Simulation summary

hexagonal RhTiAs [P-62m], (10-10) surface plane, film 5.6 angstroms in thickness by PET-OMAD-S (machine-learned potential) => surface formation energy 1.95 J/m2
hexagonal PtZrSi [P6_3mc] by DFT (PBEsol) => bulk modulus B_0 174 GPa
tetragonal AlPt3 [P4/mbm], Co substitutional on Al, 1 out of 8 by optB88-vdW (remark: doubtful: it includes the strain energy of another functional's geometry) => substitution energy 3.13 eV
rhombohedral Y4Ba3O9 [R3] by vdW-DF-C09 => calculated widest band gap in the vicinity of the Fermi level 3.340 eV, calculated electronic gap between occupied and empty levels 3.340 eV [expt.: band gap = 5.59 eV (powder, diffuse reflectance)]
monoclinic ScKRbSbTe4 [P2/m] by BLYP (remark: doubtful: it includes the strain energy of another functional's geometry) => enthalpy of formation -0.91 eV per atom
tetragonal Al5PSb4 [I-4] by DFT (PBEsol) => enthalpy of formation -0.20 eV per atom
cubic TaRb2Cl6 [Fm-3m] by DFT (PBEsol) => enthalpy of formation -1.68 eV per atom [expt.: TaRb2Cl6 (phase not stated): formation enthalpy = -1669 kJ/mol (single crystal, 298 K)]
trigonal Zn2YBaGe2 [P-3m1] by DFT (PBEsol) (remark: without LO-TO splitting) => highest optical phonon frequency at Γ 242 cm⁻¹